NaGaSi2O6 (C2/c)
functional: DFT (PBE)
average volume per atom: 10.9 Å³ per atom
experimental value: volume 10.41 Å³/atom (190 K, diffraction)

GeSb2Se4, atomically thin sheet, ε_biax = -0.75% in plane
functional: rev-vdW-DF2
strain energy: 0.900 meV/atom
average in-plane stress (tensile positive): -0.952 N/m

Ta5Ni (Cmmm), 7.5 GPa
functional: DFT (PBEsol)
cell parameter a: 3.270 Å
lattice constant b: 13.10 Å
unit cell dimension c: 4.473 Å
density: 16.70 g/cm³
average nearest-neighbour interatomic distance: 2.685 Å
mean distance d_avg of the 14 nearest atoms from the Ta site: 2.936 Å

Ba3SrNb2O9 (P6_3/mmc), (0001) plane strained biaxially by -2.25%
functional: DFT (r2SCAN)
cell parameter a: 5.886 Å
unit cell dimension c: 16.21 Å
density: 5.662 g/cm³
average nearest-neighbour interatomic distance: 2.149 Å
shortest bond length from Sr to its first coordination sphere: 2.427 Å
distance from strontium to the furthest atom in its first coordination sphere: 2.427 Å
experimental value: unstrained Ba3SrNb2O9 (P63/mmc): a = 6.064, c = 15.38 Å (diffraction)

Hg-1223 (HgBa2Ca2Cu3O8)
functional: PET-OMat-S (machine-learned potential)
average volume per atom: 15.4 Å³ per atom

TaNbC2 (R-3m), 1.5 GPa
functional: DFT (PBEsol)
volume strain εV: -0.443 %

GeSb2Te4, atomically thin sheet, ε_biax = +0.75% in plane
functional: DFT (PBEsol)
remark: doubtful: the gap is so narrow that the bands may be inverted
electron band mass: 0.09 m_e

RuPdIrSi6 (P3m1)
functional: DFT-LDA
electronic DOS in a window of about ±0.2 eV centered on the Fermi energy: 0.354 states/eV per atom

PtPdSi2 (Pmn2_1), uniaxially strained by -1.5% along [100]
functional: DFT (PBE)
average volume per atom: 15.2 Å³ per atom

Mo3VS2Te6 (Pmm2), (010) plane strained biaxially by -1.5%
functional: rev-vdW-DF2
remark: doubtful
electronic DOS in a window of about ±0.4 eV centered on the Fermi energy: 0.332 states/eV per atom
strain energy: 5.043 meV/atom

CdHgSeTe (R3m)
functional: PET-OMAD-S (machine-learned potential)
formation energy: -0.29 eV per atom

TiTa (Cmmm), at the lattice parameters of HfTa
functional: DFT (r2SCAN)
electronic DOS in a window of about ±0.2 eV centered on the Fermi energy: 1.869 states/eV per atom
mean Fermi speed: 3.292 10⁵ m/s

calcite-type GaBO3 (R-3c), (0001) plane strained biaxially by +2.4%
functional: DFT (PBEsol)
mean in-plane stress σ∥ (positive = tensile): 11.15 GPa

CuAu-ordered InGaSb2, +5.4% shear, axes [110] and [001]
functional: CHGNet 0.3.0 (machine-learned potential)
lowest zone-center optical phonon frequency (negative if imaginary): 34.60 cm^-1

Li2O (Pn-3m)
functional: DFT (PBE)
remark: doubtful
lowest zone-center optical phonon frequency (negative if imaginary): 21.94 cm^-1

Cu2WS4, atomically thin sheet, uniaxially strained in-plane by +4%, normal to a shortest lattice vector
functional: DFT (PBEsol)
remark: without LO-TO splitting
highest Γ-point phonon frequency: 452 cm^-1

WMoS4, atomically thin sheet, uniaxially strained in-plane by +1.5%, normal to a shortest lattice vector
functional: HSE06@PBE
CBM depth below vacuum: 3.66 eV

RhCo11 (Pmm2)
functional: SCAN
net magnetic moment μ: 1.65 μB/atom

Rh
functional: DFT (PBE)
electronic DOS in a window of about ±0.2 eV centered on the Fermi energy: 1.372 states/eV per atom
mean Fermi speed: 5.849 10⁵ m/s

body-centered cubic Au
functional: DFT (PBE)
density: 17.88 g/cm³
average nearest-neighbour interatomic distance: 2.875 Å
cell parameter a: 3.320 Å
mean distance d_avg of the 8 nearest atoms from the Au site: 2.875 Å
experimental value: Au (Fm-3m): density 19.3 g/cm³ (pure)

In2O (Pn-3m)
functional: RPBE
electronic DOS in a window of about ±0.2 eV centered on the Fermi energy: 0.534 states/eV per atom

MgO
functional: SevenNet-l3i5 (machine-learned potential)
bulk elastic modulus: 134 GPa
experimental value: bulk modulus 163 GPa (300 K, adiabatic)

ScBi2GaO6 (R-3), -3% (0001) biaxial strain, out-of-plane dimension fixed
functional: DFT (r2SCAN)
electron band mass: 0.43 m_e

Nb2AlC MAX phase (P63/mmc), +2% biaxial strain in the (11-20) plane
functional: DFT (PBE)
electronic DOS in a window of about ±0.2 eV centered on the Fermi energy: 0.414 states/eV per atom